DFT results

CdAs2O6 [P-31m] was studied in DFT-HSE06, where its calculated bandgap equals 4.25 eV. Within r2SCAN+rVV10, SnSbTe<sub>2</sub>I [P321] is found to have a calculated bandgap of 0.81 eV. Within r2SCAN+rVV10, GaTaW8Se3S15 [P-3m1] is found to have a calculated bandgap of 1.00 eV. Cu3TaTe2Se2 [F-43m] was studied in DFT-HSE06, where its calculated bandgap equals 1.99 eV. Within G0W0 with spin-orbit coupling, CaSbAsO<sub>6</sub> [P312] is found to have a calculated bandgap of 5.99 eV. MnSi<sub>2</sub>O<sub>6</sub> [C2/c] was studied in DFT-HSE06, where its calculated bandgap equals 3.34 eV. Within r2SCAN+rVV10, (As<sub>2</sub>H<sub>4</sub>)(H<sub>2</sub>S)<sub>6</sub>(As<sub>4</sub>S<sub>4</sub>)<sub>4</sub> [P-1] is found to have a calculated bandgap of 2.24 eV. Within DD-RSH-CAM, KDyP<sub>2</sub>O<sub>7</sub>·2H<sub>2</sub>O [P2<sub>1</sub>/c] (remark: 4f levels left out) is found to have a calculated bandgap of 9.61 eV. NiCd<sub>7</sub>Si<sub>8</sub>As<sub>12</sub>P<sub>4</sub> [P1] was studied in B3LYP, where its calculated bandgap equals 1.57 eV. Within DFT-HSE06, yttrium aluminum bromide (YAlBr<sub>6</sub>) [P-1] is found to have a calculated bandgap of 3.96 eV. yttrium aluminum iodide (YAlI<sub>6</sub>) [Fdd2] was studied in r2SCAN+rVV10, where its calculated bandgap equals 2.39 eV. Within DD-RSH-CAM with spin-orbit coupling, lithium beryllium gallium selenide (LiBe<sub>2</sub>GaSe<sub>4</sub>) [I-4] is found to have a calculated bandgap of 3.52 eV. Within DFT-HSE06, Ba<sub>5</sub>CuO(PO<sub>4</sub>)<sub>3</sub> [P6<sub>3</sub>/m] is found to have a calculated bandgap of 4.21 eV. B<sub>6</sub>AsP<sub>5</sub> [P3m1] was studied in DFT-HSE06, where its calculated bandgap equals 1.59 eV. SrGeTe<sub>2</sub> [R-3m] was studied in DD-r2SCANH with spin-orbit coupling, where its calculated bandgap equals 2.01 eV. AgCd<sub>26</sub>Se<sub>26</sub>At [Cm] was studied in HSEsol, where its calculated bandgap equals 1.16 eV. strontium lanthanum bismuth telluride (SrLaBiTe) [P4/mmm] was studied in DFT-HSE06 (remark: without spin-orbit coupling), where its calculated bandgap equals 0.14 eV. K(H<sub>2</sub>S)(SeH) [Cm] was studied in DFT-HSE06, where its calculated bandgap equals 4.21 eV. KLa<sub>3</sub>GeTe<sub>3</sub> [I4<sub>1</sub>32] was studied in DFT-HSE06, where its calculated bandgap equals 0.59 eV. Within DFT-r2SCAN, LiGa<sub>2</sub>PN<sub>4</sub> [I-4] is found to have a calculated bandgap of 3.27 eV. Within DD-r2SCANH with spin-orbit coupling, molybdenum sulfide (Mo<sub>2</sub>S<sub>7</sub>) [P3m1] is found to have a calculated bandgap of 1.46 eV. Within DD-r2SCANH with spin-orbit coupling, ZnUO4 [P21/c] is found to have a calculated bandgap of 3.69 eV. Within DFT-HSE06, CsNbWO<sub>5</sub>F<sub>2</sub> [P1] is found to have a calculated bandgap of 4.41 eV. Within DFT-HSE06, Al<sub>3</sub>SbTe<sub>3</sub> [Pmm2] is found to have a calculated bandgap of 1.43 eV. As measured, Cu3VO4 (I-42m) has an optical gap of 1.17 eV (roughly, at an unstated temperature, by diffuse reflectance, on a powder). copper vanadium oxide (Cu<sub>3</sub>VO<sub>4</sub>) [R3c] was studied in r2SCAN+U, where its calculated bandgap equals 1.33 eV. In experiments on Cd0.5Ca0.5O (alloy, Fm-3m), the optical gap is 2.83 eV. Within DFT-HSE06, CaCdO2 [Pnma] is found to have a calculated bandgap of 2.06 eV. Within DFT-PBEsol, Ta6CN2 [P312] is found to have a calculated bandgap of 0.00 eV. GaGeTe [R-3m] was studied in an optimally tuned hybrid with spin-orbit coupling, where its calculated bandgap equals 0.82 eV. Within HSEsol, Cs<sub>20</sub>IrAs<sub>3</sub>S<sub>16</sub>F<sub>8</sub> [Amm2] is found to have a calculated bandgap of 1.84 eV. Within DFT-HSE06, IrPS [Pca2<sub>1</sub>] is found to have a calculated bandgap of 2.54 eV. Within DD-r2SCANH with spin-orbit coupling, KNa<sub>2</sub>Cu<sub>2</sub>AgP<sub>2</sub> [P-3m1] is found to have a calculated bandgap of 1.19 eV. Within optB86b-vdW, Al<sub>7</sub>Ge<sub>9</sub>Te<sub>8</sub> [R3m] is found to have a calculated bandgap of 0.00 eV.